{"formula": "Nb-Pd compound Nb2Pd", "sg": "P4/nmm, tetragonal", "xc": "HSEsol", "theoretical band gap [eV]": 0.00}
{"formula": "lead metastannate", "sg": "R-3, rhombohedral", "case": "at 9 GPa", "xc": "PET-OMAD-S (machine-learned potential)", "remark": "doubtful: it relaxed to a cell whose proportions differ from the given one's by over 8%", "volume [Å³/atom]": 14.0, "observed": "PbSnO3 (Fd-3m) at ambient pressure: volume = 15.39 Å³/atom (diffraction)"}
{"formula": "LuAlWO6 (lutetium aluminum tungsten oxide)", "sg": "P312, trigonal", "xc": "mBEEF", "theoretical band gap [eV]": 3.38}
{"formula": "L12 GaFe3", "sg": "Pm-3m, cubic", "case": "+1% biaxial strain in the (001) plane", "xc": "HSE06", "density of states within about 0.2 eV of the Fermi level [states/eV per atom]": 0.471, "spin polarisation near the Fermi level [%]": -46.17, "largest spin moment on one atom [μB]": 3.036, "energy relative to the unstrained cell [meV/atom]": -5.909, "mean in-plane stress, positive in tension [GPa]": -4.460, "observed": "unstrained GaFe3 (Fm-3m): ordered moment = 2.5 μB (for Fe)"}
{"formula": "MoPt2", "sg": "I4/mmm", "xc": "PET-OMAD-S (machine-learned potential)", "volume [Å³/atom]": 15.3, "observed": "MoPt2 (Immm): volume = 15.06 Å³/atom (diffraction)"}
{"formula": "ordered In0.5Ga0.5S", "sg": "I4/mcm, tetragonal", "xc": "PBEsol", "bulk modulus [GPa]": 39}
{"formula": "ordered ZnTe0.5Se0.5", "sg": "Cm, monoclinic", "xc": "PBEsol", "density [g/cm³]": 4.692, "mean distance to the nearest neighbour [Å]": 2.481, "lattice constant a [Å]": 15.07, "lattice constant b [Å]": 4.137, "lattice constant c [Å]": 10.73, "β of the conventional cell [°]": 134.4}
{"formula": "Ta3Pd2", "sg": "I4/mmm", "case": "+2% biaxial strain in the (001) plane", "xc": "SevenNet-0 (machine-learned potential)", "remark": "without LO-TO splitting", "top optical phonon [cm-1]": 175}
{"formula": "Al5InAs3Sb3", "sg": "P3m1, trigonal", "case": "-1% biaxial strain in the (11-20) plane", "xc": "r2SCAN", "remark": "without LO-TO splitting", "top optical phonon [cm-1]": 379}
{"formula": "Pb2WO5", "sg": "C2/c", "xc": "HSE06", "energy of formation [eV/atom]": -1.63}
{"formula": "KAgAu2Se2", "sg": "C2/m", "xc": "optB88-vdW", "theoretical band gap [eV]": 1.16}
{"formula": "Sc-Cu-Cd compound ScCu4Cd", "sg": "F-43m, cubic", "case": "+1.2% biaxial strain in the (110) plane", "xc": "PET-MAD-S 1.6 (machine-learned potential)", "volume [Å³/atom]": 14.4}
{"formula": "Nb2MoRu", "sg": "Fm-3m", "xc": "PBEsol", "bulk modulus [GPa]": 249}
{"formula": "Ag2SiSe3", "sg": "Cmc21", "xc": "BLYP", "hole mass (harmonic mean over directions) [m_e]": 0.736}
{"formula": "CaRhNiSi2 (calcium rhodium nickel silicide)", "sg": "I-4m2, tetragonal", "case": "-1.2% uniaxial strain along [110]", "xc": "PBEsol", "density of states within about 0.2 eV of the Fermi level [states/eV per atom]": 0.549, "energy relative to the unstrained cell [meV/atom]": 1.145, "uniaxial stress, positive in tension [GPa]": -1.926}
{"formula": "Al2Ga2N3As", "sg": "Cmm2, orthorhombic", "case": "on the lattice of Ga2Al2N3P", "xc": "PBEsol", "remark": "without LO-TO splitting", "top optical phonon [cm-1]": 599}
{"formula": "Ca3In6Bi2Sb", "sg": "C2/m", "xc": "LDA", "volume [Å³/atom]": 25.8}
{"formula": "YNaSeTe", "sg": "I212121, orthorhombic", "case": "+1.6% biaxial strain in the (001) plane", "xc": "LDA", "theoretical band gap [eV]": 1.94}
{"formula": "Cs2KAgF6", "sg": "Fm-3m", "xc": "HSE06", "remark": "doubtful: a missing or small moment may come from starting with too little spin, or none", "lowest optical phonon at the zone centre (negative if imaginary) [cm⁻¹]": -2127}
{"formula": "RbNa2Sc3Te6 (rubidium sodium scandium telluride)", "sg": "Cm, monoclinic", "xc": "HSE06", "theoretical smallest direct gap [eV]": 2.116}
{"formula": "Cs4H4TeS3", "sg": "Cm, monoclinic", "case": "on the lattice of Rb4H4TeS3", "xc": "MACE-MPA-0+D3(BJ) (machine-learned potential)", "remark": "without LO-TO splitting", "top optical phonon [cm-1]": 4214}
{"formula": "BeAg2TiSe4 (beryllium silver titanium selenide)", "sg": "I-42m, tetragonal", "xc": "PBEsol", "remark": "doubtful", "static permittivity": 14.0}
{"formula": "C2I4S2", "sg": "P21/c, monoclinic", "xc": "r2SCAN+D3(BJ)", "volume [Å³/atom]": 31.0}
{"formula": "Au2SbAsS4", "sg": "P1, triclinic", "case": "-3% biaxial strain in the (010) plane", "xc": "PBEsol", "remark": "doubtful", "static permittivity": 22.2}
{"formula": "Li4SO3H4", "sg": "Pm", "xc": "r2SCAN", "energy of formation [eV/atom]": -1.41}
{"formula": "Nb-Ag compound NbAg3", "sg": "P4/nmm, tetragonal", "xc": "r2SCAN+SOC", "energy of formation [eV/atom]": 0.16}
{"formula": "D022 tantalum trialuminide", "case": "+1.5% shear strain between [100] and [001]", "xc": "PBEsol", "lowest optical phonon at the zone centre (negative if imaginary) [cm⁻¹]": 162.7}
{"formula": "Al3In5P5As3", "sg": "P3m1, trigonal", "xc": "PBEsol", "volume [Å³/atom]": 24.4}
{"formula": "Gd-Co-Ir-Pt compound Gd2CoIr5Pt4", "sg": "Immm, orthorhombic", "xc": "MACE-MPA-0 (machine-learned potential)", "energy of formation [eV/atom]": -0.45}
{"formula": "CuGeAsSe", "sg": "R3m, rhombohedral", "xc": "PBEsol", "remark": "metallic, and in good metals electrons carry most of the heat; the lattice part leaves out scattering by electrons, so may be too high", "lowest optical phonon at the zone centre (negative if imaginary) [cm⁻¹]": 52.42, "mean lattice thermal conductivity at 300 K [W/(m K)]": 14.10, "lattice thermal conductivity across the c axis at 300 K [W/(m K)]": 14.71, "mean lattice thermal conductivity at 300 K with a single isotope of each element [W/(m K)]": 14.49}
{"formula": "CdZn4S4Se", "sg": "Imm2", "case": "on the lattice of MgZn4S4Se", "xc": "optPBE-vdW", "theoretical band gap [eV]": 1.49}
{"formula": "vanadium aluminum carbide MAX phase", "case": "-1.5% biaxial strain in the (10-10) plane, other dimensions held", "xc": "PBEsol", "electron-phonon coupling constant λ": 0.257, "electrons' mean free path at 300 K [nm]": 8.789}